ωB97X-D3(BJ) run on gaseous ZnCl(OAc)⁺, doublet, rearranged, cation of: (acetato)chlorozinc finished: Zn Hirshfeld charge = 0.74 e, Cl Hirshfeld charge = -0.17 e, Hirshfeld spin population on the Zn atom = 0.00, Hirshfeld spin population on the Cl atom = 0.00
r2SCAN with semicore states run on a-In–Ga–Zn–O with cation ratio In:Ga:Zn = 1:3:2, Zn atom (bonded to 4 O at 1.94 to 2.05 Å), defect-free, quenched sample 4 (remark: such values missed their lab check; a learned potential made the glass; the sign means little, as η is near 1) finished: electric quadrupole interaction constant C_Q(⁶⁷Zn) = 7.8 MHz
r2SCAN run on amorphous InGaZnO4 generated with a cooling rate of 270 K/ps, Zn atom (bonded to 4 O; 3.90 Å from the defect) at interstitial H (charge -1; as H on metal; nearest metals Zn at 1.7 Å, In at 1.8 Å, Ga at 2.5 Å, Zn at 3.3 Å and Zn at 3.3 Å) (remark: not checked against measurements; a learned potential made the glass; usually not the lowest form at this charge; without the cell's charged background, about 0.2 eV higher per unit of positive charge; with the core hole its sign may differ) finished: initial-state zinc 1s core-electron binding energy minus its mean value in the film without defects = 0.08 eV, initial-state ΔBE(Zn 1s) vs. the same atom without the defect = 0.03 eV
ωB97M-V/SMD//B3LYP-D4 run on Si-Si bond cleavage in Si(SiH3)(OH)2-SiH3 (a cluster model of silicon) by H3PO4 in aqueous solution, 3 further explicit waters, etchant at 1 mol/L, direct path with no adduct (remark: this method missed its lab check) finished: reactant complex (RC) electronic energy relative to infinitely separated reactants = -46.6 kJ/mol, electronic energy of the transition state relative to the separated reactants (Si-O forms, Si-Si breaks and 3 H transfers) = 27.6 kJ/mol, electronic energy ΔE of the product complex referenced to the free reactants = -156.5 kJ/mol
r2SCAN run on a-In–Ga–Zn–O with cation ratio In:Ga:Zn = 2:3:1, O atom (neighbours Ga at 1.90 Å (which has 3 O), Ga at 1.93 Å (5 O), In at 2.32 Å (3 O), In at 2.33 Å (5 O); 2.24 Å from the defect) at an O vacancy holding one H (charge -1; as H on metal; the missing O was bonded to 2 In and 1 Ga; nearest metals Ga at 1.8 Å, In at 2.2 Å, In at 2.2 Å, Ga at 3.4 Å and In at 3.5 Å) (remark: such values missed their lab check; a learned potential made the glass; it may ionize in a larger cell; metals trap two of the electrons, and in HSE06 such forms are almost never as stable as charge +1; includes a lasting rearrangement of the glass) finished: C_Q(¹⁷O) = 2.92 MHz, asymmetry parameter of the nuclear quadrupole interaction = 0.11
ωB97M-V//ωB97X-D3(BJ) run on reaction AsS⁻(g) → As(g) + S⁻(g) (remark: not checked against measurements) finished: energy of dissociation at 0 K = 3.46 eV
r2SCAN run on sinoite (N2OSi2), missing silicon atom, net spin 0 μB at charge -2 and 1 μB at charge -3, in a metastable form at charge -3 (remark: a lower electronic state was found; one vibration describes it poorly; such values missed their lab check) finished: Huang-Rhys parameter for charge state -2, from the relaxed geometry of charge state -3 = 24, effective phonon energy ħΩ in charge state -2, along the -2/-3 configuration coordinate = 68 meV, Huang-Rhys parameter for charge state -3, from the relaxed geometry of charge state -2 = 100, effective phonon energy ħΩ in charge state -3, along the -2/-3 configuration coordinate = 32 meV
r2SCAN run on α-quartz O2Si (space group P3_221), defect pair of an interstitial hydrogen atom and sulfur on the oxygen site, charge -1 finished: QTAIM charge of a single Si atom 4.5 Å away from the defect centre = 3.23 e, QTAIM charge of a single O atom 4.7 Å away from the defect centre = -1.62 e
r2SCAN + T-matrix and Boltzmann transport run on 3C-SiC (space group F-43m), P on C's site, charge +1, no free-carrier scattering, 1e20 defects/cm³ (remark: this method missed its lab check on dopants that give free carriers; the defect's scattering is probably a little low; may not be converged in the phonon mesh) finished: lattice thermal conductivity κ_L at 300 K including only the force-constant perturbation of the defect = 384 W m-1 K-1
optB88-vdW//rev-vdW-DF2 run on Cl atom transfer from adsorbed SiCl2CH3 to the Si-terminated (112) surface of tetragonal WSi2, leaving SiClCH3* (remark: the same calculation in rev-vdW-DF2 missed its lab check; no saddle, as the path falls straight to the products) finished: ΔE_max of the proposed path vs. adsorbed reactant = 0.34 eV
r2SCAN run on CuLaSi (space group P6_3/mmc) finished: lattice parameter a = 4.215 Å, c = 8.388 Å; vs measured: a = 4.265, c = 8.154 Å (diffraction)
LAK run on covellite CuS (space group P6_3/mmc), r2SCAN structure finished: Sharvin conductance per unit area through the (0001) plane = 0.146 ×10¹⁵ S/m², Sharvin conductance per unit area through the (10-10) plane = 0.418 ×10¹⁵ S/m², Sharvin conductance per unit area through the (11-20) plane = 0.423 ×10¹⁵ S/m², Sharvin conductance per unit area through the (10-11) plane = 0.411 ×10¹⁵ S/m²
transition-state theory on rev-vdW-DF2//r2SCAN+rVV10 run on bare W(110), ethanol adsorbed, 1.13 nm² cell, gas at 10 Pa (remark: this method missed its lab check on desorption) finished: log10 θ_eq of the intact molecule at 250 °C, neglecting reactions = -3.5
ωB97M-V//ωB97X-D3(BJ) run on gas-phase dissociation SiMe3(NMe2) → SiMe3 + NMe2 (remark: not checked against measurements) finished: D_0 = 4.13 eV
DD-PBE0 run on V_O defect in amorphous In-Ga oxide, In/Ga = 1/1, 180-atom sample no. 1, Fermi level at the conduction band minimum, against ½O2 (remark: a learned potential made the glass; not checked against measurements) finished: E_f at the most stable site (q = 0) = 2.24 eV
HSE06 on r2SCAN+rVV10 geometries run on O on the N site at the 180° domain boundary on the (21-30) plane in wurtzite AlN, an IDB* with a kink every 2½ cells, whose step moves those kinks, charge +1, one defect per 123 Å² of wall (remark: not checked against measurements; uncorrected for its images' field, which can attract the wall) finished: binding energy of the defect to the domain wall, positive for attraction = 0.146 eV, abs(E_domain 1 − E_domain 2) of the defect = 0.000 eV
r2SCAN run on wurtzite GaN (space group P6_3mc), chromium on the gallium site, charge +1, 2 unpaired electrons finished: Cr–N distance to the 3 nearest N neighbors = 1.88 Å, harmonic chromium–nitrogen stretch constant for the 3 closest nitrogen atoms = 10.5 eV/Å², 4th shortest Cr–N interatomic distance = 1.89 Å, bond-stretching force constant k between Cr and its 4th closest N atom = 9.9 eV/Å²
r2SCAN+rVV10 run on (2×2)-O_hcp/Ru(0001) at θ_O = 0.25, C atom (bonded to 2 H and 2 C) of intact adsorbed (2,4-dimethylpentadienyl)(ethylcyclopentadienyl)ruthenium, coverage 0.99 per nm² finished: bonded C–H distance = 1.10 Å, shortest C–C bond = 1.50 Å, maximum bond distance r_max(C–C) = 1.52 Å, z − z(top heavy atom of the adsorbate-free surface) = 2.8 Å
vdW-DF2 run on RuCp2 adsorbed on bare θ-TaN(0001), ending in Ta, coverage 1.12 per nm², intact (remark: partly dissociated, with a bond stretched by over 18%; the surface is metastable, as it has a lower form) finished: shortest interfacial Ru-Ta bond, adsorbate Ru to substrate Ta = 2.62 Å
PBE0-D3(BJ)/SMD//B3LYP-D4 run on the aqueous reaction CH3C(O)OOH + H8OSi4 (SMILES O[SiH]1[SiH2][SiH2][SiH2]1) → CH3COOH + H8O2Si4 (SMILES O[SiH]1O[SiH2][SiH2][SiH2]1), undissociated molecules at 1 mol/L in pure water, no explicit solvent (remark: checked against only a few measurements) finished: free energy of reaction ΔG_r (T = 25 °C) = -524.1 kJ/mol
HSE06 (partly with r2SCAN force constants) + T-matrix and Boltzmann transport run on diamond-cubic Ge (space group Fd-3m), interstitial zinc atom, neutral, 1e20 defects/cm³ (remark: the same calculation in r2SCAN missed its lab check; from a small supercell, whose images affect the defect strongly) finished: lattice thermal conductivity (LTC) at T = 200 K = 57.3 W m-1 K-1, lattice thermal conductivity (LTC) at T = 400 K = 31.8 W m-1 K-1, lattice thermal conductivity (LTC) at T = 600 K = 22.3 W m-1 K-1
LDA run on Nb/N co-doped SrTiO3 perovskite (1 Nb replacing Ti and 1 N replacing O per 8 f.u.), lowest arrangement found, stress-free, space group P1, pseudocubic axes a ≤ b ≤ c, single domain at 0 K and fixed strain (remark: the same calculation in r2SCAN+rVV10 missed its lab check; a very soft mode makes the permittivity uncertain along one axis; the cell is polar, so this may be a frozen ferroelectric's response; omits the quantum motion that keeps real SrTiO3 non-polar) finished: orientationally averaged static dielectric constant = 254, static dielectric constant along a = 300, static dielectric constant along b = 345, c-axis static dielectric constant = 117
rev-vdW-DF2//r2SCAN+rVV10 run on (100) facet of δ-ZnCl2, reaction Zn* + THF(g) → Zn(THF)* at a top Zn atom (originally bonded to 4 Cl), 1.82 nm² cell (remark: not checked against measurements) finished: reaction energy of the ligand uptake step = -0.59 eV
r2SCAN run on Ti at the Rh(111)/β-Si3N4(0001) coincidence interface, substituting for Rh 0.9 Å from the interface plane, one solute atom per 1.56 nm², matched at 25:3 surface cells, rotated by 30°, Si3N4 strained by 2% and 2% (remark: not checked against measurements; an idealized interface, with no sites tried inside the Si3N4) finished: E_seg vs. substitutional solute in bulk Rh (E_seg < 0: segregation favored) = -0.51 eV
PBEsol run on C54 Si2Ti (space group Fddd), cobalt on the titanium site (remark: not checked against measurements) finished: lowest principal value of the force dipole tensor (positive when it dilates the crystal) = -8.3 eV, P_2, elastic dipole tensor eigenvalue with P_1 ≤ P_2 ≤ P_3 (positive for expansion) = -6.8 eV, elastic dipole tensor, max. principal value (> 0 for expansion) = -5.6 eV
harmonic transition-state theory on r2SCAN+rVV10//rev-vdW-DF2 run on Sc(C2H5)Br2* + H* → ScBr2* + C2H6* on Al3Sc(111) (Al/Sc termination) (remark: the same calculation in rev-vdW-DF2 missed its lab check on barriers; the saddle is only one stage's, and another may be higher; DFT didn't follow the whole path) finished: log10 of the forward reaction rate per site in s⁻¹ at unit coverages and 200 °C = 5.0, log10 of the forward reaction rate per site in s⁻¹ at unit coverages and 300 °C = 6.5, log10 of the forward reaction rate per site in s⁻¹ at unit coverages and 400 °C = 7.5, log10 k_b (s⁻¹ per site, unit coverages) at 300 °C = 7.1
harmonic transition-state theory on optB88-vdW//rev-vdW-DF2 run on the reaction Ni(CO)* → Ni* + CO* on Ni/Si-terminated NiSi(111) precovered with 13.0 Si per nm², 1.16 nm² cell (remark: the same calculation in rev-vdW-DF2 missed its lab check on clean surfaces' barriers; only an estimate, as no saddle converged) finished: log10 of the forward rate constant in s⁻¹ at 200 °C = -4.0, log10 of the forward rate constant in s⁻¹ at 300 °C = -1.1, log10 of the forward rate constant in s⁻¹ at 400 °C = 0.8, log10 k_b (s⁻¹ per site, unit coverages) at 300 °C = 8.1
rev-vdW-DF2 run on Rh_3/β-Si3N4(10-10) with surface NH2 and NH densities of 4.5 and 4.5 nm⁻², respectively, lowest form found, unreacted with the surface (remark: the same calculation in r2SCAN+rVV10 missed its lab check; may include a change of the surface itself; the flat form isn't level) finished: energy per atom above the bulk-metal reference = 2.82 eV, cluster binding energy per atom with respect to atoms in vacuum (> 0 if bound) = 3.29 eV
RPBE//rev-vdW-DF2 run on CH3C(C)CH2 on Mo/N-terminated β-Mo2N(001) (remark: the same calculation in rev-vdW-DF2 missed its lab check) finished: formation energy w.r.t. CH4(g) + H2(g) = 4.21 eV
r2SCAN run on interstitial H in amorphous In-Zn oxide (In:Zn = 5:1), charge -1, as a hydroxyl whose O is bonded to In at 2.18 Å, In at 2.32 Å, In at 2.32 Å, with the next O 2.71 Å from H (remark: a learned potential made the glass; this method's wavenumbers just missed their lab check) finished: harmonic ν(O-H) = 3422 cm-1, d_O-H = 0.979 Å, net Bader charge of H = 0.54 e
LC-ωPBE-D3(BJ)/SMD//B3LYP-D4 run on Sc–O bond scission in Sc(OH)2(H2O)-OSc(OH)2(H2O), a molecular model of Sc2O3, via acidic hydrolysis with H3O⁺ in water, 3 further explicit waters, etchant at 1 mol/L, hydrolysis (remark: this method missed its lab check; the change with temperature is unreliable; the metal has fewer neighbors than in many solids, so may react far more easily than its film; the metal may hold too few waters; ωB97M-V's barriers on metals are below measured ones; forms with a further bridge, which can be much lower, were left out) finished: log10 of the per-bond transition state theory rate in s⁻¹ at 80 °C in 1 M etchant = 3.4, log10 of the per-bond transition state theory rate in s⁻¹ at 160 °C in 1 M etchant = 4.6
DD-PBE0 on HSE06 geometries run on monoclinic HfO2 (space group P2_1/c), arsenic on the oxygen site, charge 0, spin 1/2, on the O site with 3 Hf at a mean 2.08 Å, about C1 symmetry, nucleus: As with 4 Hf at 2.46 to 2.79 Å and 3 O at 2.59 to 2.79 Å, part of the defect and with the most spin (remark: this charge is never the stable one; the isotropic part lacks core polarization) finished: ⁷⁵As isotropic hyperfine coupling constant a_iso = 18.9 MHz, axial hyperfine interaction parameter b for ⁷⁵As (where A∥ = a + 2b) = 227 MHz